{"formula": "ordered Mg0.25Hg0.5Zn0.25Te", "sg": "#115", "xc": "r2SCAN+rVV10+SOC", "calculated direct band gap [eV]": 0.550}
{"formula": "Ga3AuO6", "sg": "#2", "xc": "DFT-PBEsol", "calculated direct band gap [eV]": 1.568}
{"formula": "MnCu2Pt2Pd4", "sg": "#44", "xc": "DFT (LDA)", "density of electronic states g(E) within roughly 0.2 eV on either side of the Fermi level [states/eV per atom]": 0.714, "spin polarization around the Fermi energy [%]": 14.27, "largest single-site spin moment (m_max) [μ_B]": 3.508}
{"formula": "CaPS3", "sg": "#148", "case": "+3% uniaxial strain along [1-100]", "xc": "HSE06+D3", "volume [Å3/atom]": 24.7}
{"formula": "SeO2", "sg": "Pmc21", "case": "+1% biaxial strain in the (010) plane", "xc": "DSH", "calculated bandgap energy [eV]": 6.41}
{"formula": "BaCF", "sg": "C2/m", "xc": "vdW-DF-cx", "calculated direct band gap [eV]": 3.409}
{"formula": "Cs2NaFeClF5", "sg": "I4mm", "xc": "hybrid DFT (HSE06)", "calculated bandgap energy [eV]": 4.13}
{"formula": "Co5Te8", "sg": "#12", "xc": "DFT-PBEsol", "mass per unit volume [g/cm³]": 8.287, "mean NN distance [Å]": 2.537, "length of lattice vector a [Å]": 10.52, "lattice constant b [Å]": 7.606, "c-axis length [Å]": 8.418, "∠(a, c) of the conventional cell [deg]": 128.5}
{"formula": "HfS3", "sg": "#11", "case": "+3% uniaxial strain along [100], other dimensions held", "xc": "rev-vdW-DF2", "E_strained − E_unstrained [meV per atom]": 5.666, "uniaxial stress σ (positive in tension) [GPa]": 2.987}
{"formula": "PbGeTeO6", "sg": "#188", "case": "on the lattice of BaGeTeO6", "xc": "DFT-PBEsol", "hole effective mass (harmonic mean over directions) [m₀]": 0.740}
{"formula": "Cs2RbNbOF5", "sg": "I4mm", "case": "+1% biaxial strain in the (100) plane", "xc": "TM", "calculated bandgap energy [eV]": 0.00}
{"formula": "ZrTa2Fe3", "sg": "P4/mmm", "case": "+1.2% biaxial strain in the (001) plane", "xc": "EAM (force field)", "volume [Å3/atom]": 14.5}
{"formula": "Pb2CdSnTe4", "sg": "#74", "case": "Imma order with 46% unlike pairs", "xc": "DFT (r2SCAN)", "volume [Å3/atom]": 32.4}
{"formula": "Ga4PBi3", "sg": "#215", "xc": "TASK", "density of electronic states g(E) within roughly 0.2 eV on either side of the Fermi level [states/eV per atom]": 0.015}
{"formula": "H3PO4", "sg": "#8", "case": "at 4 GPa", "xc": "DFT (LDA)", "volume [Å3/atom]": 7.1, "experimental value": "H3PO4 (P212121) at ambient pressure: volume = 8.30 Å³/atom (295 K, diffraction)"}
{"formula": "BaInTe2F", "sg": "#123", "xc": "DFT (r2SCAN)", "B_0 [GPa]": 46}
{"formula": "MgZnSi", "sg": "#194", "xc": "HSEsol", "density of electronic states g(E) within roughly 0.2 eV on either side of the Fermi level [states/eV per atom]": 0.101}
{"formula": "rock-salt NpSe", "xc": "PET-OMat-S (machine-learned potential)", "Hill shear modulus [GPa]": 27.65, "Young's modulus (Voigt–Reuss–Hill average) [GPa]": 73.25, "elastic stiffness c11 [GPa]": 189.4, "elastic stiffness c12 [GPa]": 9.73, "elastic stiffness c44 [GPa]": 8.95, "Voigt-Reuss-Hill Poisson ratio ν_VRH": 0.325}
{"formula": "HgBeP", "sg": "#194", "xc": "MACE-MPA-0 (machine-learned potential)", "volume [Å3/atom]": 18.4}
{"formula": "AgCu2AsSe4", "sg": "#111", "xc": "DFT (r2SCAN)", "remark": "doubtful: it relaxed to a cell whose proportions differ from the given one's by over 8%", "volume [Å3/atom]": 21.7}
{"formula": "C5H7F2N5", "sg": "#62", "xc": "r2SCAN+D3(BJ)+SOC", "enthalpy of formation [eV per atom]": -0.46}
{"formula": "C8H8Fe2N8O4S2", "sg": "#2", "case": "at 0.5 GPa", "xc": "HSE06+D3(BJ)", "remark": "doubtful: the cell isn't fully relaxed", "volume [Å3/atom]": 11.8, "experimental value": "C8H8Fe2N8O4S2 (P-1) at ambient pressure: volume = 12.20 Å³/atom (183 K, diffraction)"}
{"formula": "RuIr6Ag3", "sg": "#156", "xc": "MACE-MPA-0 (machine-learned potential)", "volume [Å3/atom]": 15.2}
{"formula": "Cu4Si", "sg": "#87", "case": "+1% uniaxial strain along [110]", "xc": "HSE12", "volume [Å3/atom]": 12.0}